Formula; Space group; experimental value; Functional; Result
C34H31NO2; P1; -; r²SCAN+rVV10; "density of states effective mass for electrons 6.8 m_0; electron effective density of states (Nc) at 300 K 4.5e+20 cm⁻³; energy of the next conduction band above the lowest one 0.16 eV; hole effective mass 11 m_0; hole DOS mass mdh 9.6 m_0; valence band effective density of states Nv at 300 K 7.5e+20 cm⁻³"
bismuth zinc oxyborate (Bi₂ZnB₂O₇); Pba2, no. 32; -; DFT-r2SCAN; "density of states effective mass for electrons 0.49 m_0; electron effective density of states (Nc) at 300 K 8.5e+18 cm⁻³; energy of the next conduction band above the lowest one 1.12 eV; hole effective mass 5.4 m_0; hole DOS mass mdh 5.6 m_0; valence band effective density of states Nv at 300 K 3.3e+20 cm⁻³"
RhSeF; P3m1; -; r²SCAN+rVV10; "density of states effective mass for electrons 1.8 m_0; electron effective density of states (Nc) at 300 K 5.9e+19 cm⁻³; energy of the next conduction band above the lowest one 1.21 eV; hole effective mass 0.91 m_0; hole DOS mass mdh 0.98 m_0; valence band effective density of states Nv at 300 K 2.4e+19 cm⁻³"
AgAsOS; P2₁, no. 4; -; DFT-r2SCAN; "density of states effective mass for electrons 0.88 m_0; electron effective density of states (Nc) at 300 K 2.1e+19 cm⁻³; energy of the next conduction band above the lowest one 0.26 eV; hole effective mass 1.2 m_0; hole DOS mass mdh 2.1 m_0; valence band effective density of states Nv at 300 K 7.5e+19 cm⁻³"
BiBaS₃; P2₁2₁2₁, no. 19; -; r²SCAN+rVV10; "density of states effective mass for electrons 2.5 m_0; electron effective density of states (Nc) at 300 K 1e+20 cm⁻³; energy of the next conduction band above the lowest one 0.00 eV; hole effective mass 1.6 m_0; hole DOS mass mdh 2.6 m_0; valence band effective density of states Nv at 300 K 1e+20 cm⁻³"
germanium(II) sulfide (GeS); P2₁/m, no. 11; GeS (orthorhombic layered, Pnma): hole mass 2.44 m_e (along c, 77 K, ARPES); r²SCAN+rVV10; "density of states effective mass for electrons 0.28 m_0; electron effective density of states (Nc) at 300 K 3.7e+18 cm⁻³; energy of the next conduction band above the lowest one 1.19 eV; hole effective mass 0.22 m_0; hole DOS mass mdh 0.38 m_0; valence band effective density of states Nv at 300 K 5.8e+18 cm⁻³"
Zn₃P₂S₈; P-3m1, no. 164; -; DFT-r2SCAN; "density of states effective mass for electrons 1.7 m_0; electron effective density of states (Nc) at 300 K 5.3e+19 cm⁻³; energy of the next conduction band above the lowest one 0.67 eV; hole effective mass 1.1 m_0; hole DOS mass mdh 1.2 m_0; valence band effective density of states Nv at 300 K 3.2e+19 cm⁻³"
FeLi₆N₄; P4₂/nmc, no. 137; -; DFT-r2SCAN; "density of states effective mass for electrons 2.5 m_0; electron effective density of states (Nc) at 300 K 9.8e+19 cm⁻³; spacing of the two lowest conduction bands in the spin channel of the CBM 0.21 eV; hole effective mass 1.3 m_0; hole DOS mass mdh 1.3 m_0; valence band effective density of states Nv at 300 K 3.9e+19 cm⁻³"